1. NiAs-type ferrous telluride, started as P63/mmc: LAK density of states within about 0.4 eV of the Fermi level 0.780 states/eV per atom, spin polarisation near the Fermi level -40.40 %, largest spin moment on one atom 2.437 μB; vs experiment: FeTe (P4/nmm): ordered moment 2 μB (for Fe, approximate, slightly off-stoichiometric)
2. GaIn2BAs4 in Cm, at 4 GPa: PBEsol density of states within about 0.2 eV of the Fermi level 0.068 states/eV per atom
3. cubic diamond (carbon), +2.4% biaxial strain in the (001) plane: SCC-DFTB (tight binding) calculated band gap 5.94 eV; vs experiment: unstrained C (diamond, Fd-3m): band gap 5.4 eV (300 K)
4. β-Y2Si2O7 in C2/m, +3% biaxial strain in the (001) plane: PET-MAD-S 1.6+D3(BJ) (machine-learned potential) volume 13.2 Å³/atom; vs experiment: unstrained Y2Si2O7 (C2/m): volume 12.91 Å³/atom (100 K, diffraction)
5. Cs3RbF4 in Cmmm, +0.75% uniaxial strain along [100]: AM05 calculated smallest direct gap 5.315 eV
6. Co$_{2}$Pd$_{2}$GeSi$_{3}$ in Pm: MACE-MPA-0 (machine-learned potential) (remark: without LO-TO splitting) highest zone-center phonon frequency 351 cm-1
7. ZrTaC in R3m: PBEsol volume 15.1 Å³/atom
8. SeSnO4 in Cmmm: PBEsol mean electron effective mass 0.43 m_e
9. MgCdZnS$_{3}$ in P3m1: GLLB-SC hole mass (harmonic mean over directions) 0.591 m_e
10. ordered AlAs$_{0.5}$Sb$_{0.5}$ in P-4m2, +1% biaxial strain in the (001) plane: PBEsol0 calculated smallest direct gap 1.990 eV
11. Fe6Cd4SbO12 in Fmm2: r2SCAN net magnetic moment 0.00 μB/atom
12. ScMn$_{5}$Sn$_{2}$C$_{2}$ in I4/mmm, +1.5% biaxial strain in the (110) plane: MACE-MPA-0 (machine-learned potential) volume 13.6 Å³/atom